DFT results

According to hybrid DFT (HSE06), Fe7Se8 (space group P3121, #152) has a theoretical smallest valence-to-conduction band separation at the same k-point of 1.16 eV.
In experiments on HgF2 (Fm-3m), the volume is 14.17 Å³/atom (diffraction). According to DFT (r2SCAN), HgF2 (space group Fm-3m) has an average volume per atom of 14.2 Å^3/atom.